Simulation summary

Within MACE-MPA-0 (machine-learned potential), cubic K2OsBr6 (+2% uniaxial strain along [111]) is found to have a V/N of 34 Å³/atom. As measured, unstrained K2OsBr6 (Fm-3m) has a volume of 30.35 Å³/atom (diffraction).
LiNbTe2 in P63/mmc was studied in PET-MAD-S 1.6 (machine-learned potential), where its V/N equals 23 Å³/atom.
V4Ru8Ga3Si in Pmmm (-3% uniaxial strain along [010]) was studied in r²SCAN, where its V/N equals 13 Å³/atom.
Within LDA, an atomically thin sheet of FeCoPI (remark: doubtful) is found to have a work function of 3.2 eV.
PuIn3 in P4/mmm (+2.4% biaxial strain in the (001) plane) was studied in PET-OMat-S (machine-learned potential) (remark: not the ground state), where its strain energy Es equals 6.917 meV per atom and its average in-plane normal stress (+ tensile, − compressive) equals 1.751 GPa.
Within r²SCAN, Pt2Ni3CuAl6 in Amm2 is found to have a cell length a of 2.939 angstrom, a lattice constant b of 5.954 angstrom, a lattice parameter c of 17.58 angstrom, a volumetric mass density of 8.550 g/cc and a mean nearest-neighbour (NN) spacing of 2.517 angstrom.
Within mBJ, SnGe3Se3Te in Amm2 (+1% biaxial strain in the (100) plane) is found to have a median energy of optical transitions of 2.024 eV.
RuCo4Al5 in Cmmm (-1.6% biaxial strain in the (001) plane) was studied in r²SCAN, where its calculated energy band gap equals 0.0 eV.
Ba3SrNi4O8 in Imm2 (+1% uniaxial strain along [001], other dimensions held) was studied in PBEsol, where its strain energy Es equals 0.579 meV per atom and its longitudinal stress in uniaxial tension (+) or compression (−) equals 1.682 GPa.
Al6C3N2 in R-3m was studied in MACE-MPA-0 (machine-learned potential), where its ΔEf equals -0.5 eV per atom.
Within PBEsol, InGaPAs in Pmm2 (+1.6% biaxial strain in the (001) plane) is found to have a strain energy Es of 3.546 meV per atom and an average in-plane normal stress (+ tensile, − compressive) of 1.495 GPa.
Within DD-PBE0, monoclinic AlNbO4 (+1.5% uniaxial strain along [010]) is found to have a calculated direct band gap of 6.259 eV.